{"compound": "CrFeCoGa", "space_group": "F4̄3m", "system": "lattice fixed to that of CrFeCoSi", "method": "DFT (r2SCAN)", "remark": "doubtful: the cells may be in different spin or electronic states, so their differences needn't come from the stated change", "mean NN distance [Å]": 2.446, "⟨d⟩ from the Ga site to its 8 NNs [Å]": 2.446}
{"compound": "Rb₂ZrCl₄Br₂", "space_group": "I4/mmm", "system": "lattice fixed to that of Rb₂TiCl₄Br₂", "method": "DFT (r2SCAN)", "remark": "without LO-TO splitting", "highest optical phonon frequency at Γ [1/cm]": 316}
{"compound": "CdZn₂Se₃", "space_group": "P3m1", "system": "1.5 GPa", "method": "GW (G0W0 from r2SCAN)", "theoretical energy band gap [eV]": 2.04}
{"compound": "CuCd2AlS4", "space_group": "I-4", "method": "r2SCAN+D4", "low-frequency dielectric constant": 8.8}
{"compound": "Pt3In", "space_group": "I4/mmm", "method": "DFT (r2SCAN)", "minimum optical phonon frequency ω_min at the Γ point (imaginary modes negative) [1/cm]": 74.83}
{"compound": "SiBr4", "space_group": "I-42m", "method": "PBEsol+D3", "theoretical energy band gap [eV]": 3.64}
{"compound": "Mn₃Co₄Sn", "space_group": "I4/mmm", "method": "DFT (r2SCAN)", "mass density [g cm⁻³]": 8.751, "mean NN distance [Å]": 2.491, "unit-cell edge length a [Å]": 4.096, "c-axis length [Å]": 11.75, "⟨d⟩ from the Sn site to its 8 NNs [Å]": 2.576}
{"compound": "NbPt₃", "space_group": "P4/mmm", "method": "DFT-PBEsol", "C13 [GPa]": 203.8, "C33 [GPa]": 410.8, "C44 [GPa]": 114.1, "isotropic Poisson ratio (VRH)": 0.328, "aggregate compressional wave velocity VP [km s⁻¹]": 4.697, "S-wave velocity of the polycrystalline material [km s⁻¹]": 2.377}
{"compound": "VPtAl2", "space_group": "P4/mmm", "method": "PET-OMAD-S (machine-learned potential)", "C44 [GPa]": 99.37, "isotropic Poisson ratio (VRH)": 0.308, "aggregate compressional wave velocity VP [km s⁻¹]": 5.467, "S-wave velocity of the polycrystalline material [km s⁻¹]": 2.877, "θD from elastic constants [K]": 396.7}
{"compound": "Ag₃VS₂Te₂", "space_group": "Cmm2", "method": "DFT (r2SCAN)", "cell volume per atom [Å3/atom]": 29.4}
{"compound": "RbKCaSnO₄", "space_group": "P2/m", "system": "+1.5% equibiaxial strain in (001)", "method": "DFT (r2SCAN)", "maximum distance from Rb to its first-shell neighbors [Å]": 2.958, "relative change in the (001) interplanar spacing [%]": -0.772}
{"compound": "In₃S", "space_group": "R3̄m", "method": "DFT (r2SCAN)", "remark": "doubtful: two programs disagree under PBEsol", "c-axis length [Å]": 23.19}
{"compound": "NiAs-type magnesium selenide", "space_group": "P6₃/mmc", "method": "PBE0", "cell volume per atom [Å3/atom]": 20.4}
{"compound": "In₃Ga", "space_group": "Pm3̄m", "system": "lattice fixed to that of Mg₃Ga", "method": "DFT-PBEsol", "minimum optical phonon frequency ω_min at the Γ point (imaginary modes negative) [1/cm]": 71.63}
{"compound": "YScS₂", "space_group": "P4/mmm", "method": "DFT (r2SCAN)", "remark": "doubtful: it includes the strain energy of another functional's geometry", "ΔE_mix vs. Fm3̄m YS and Fm3̄m ScS [meV/atom]": 39.19}
{"compound": "Ba₃Cd₂Sb₄", "space_group": "C2/m", "method": "PET-OMat-S (machine-learned potential)", "cell volume per atom [Å3/atom]": 36.1, "observed": "volume = 34.31 Å³/atom (120 K, diffraction)"}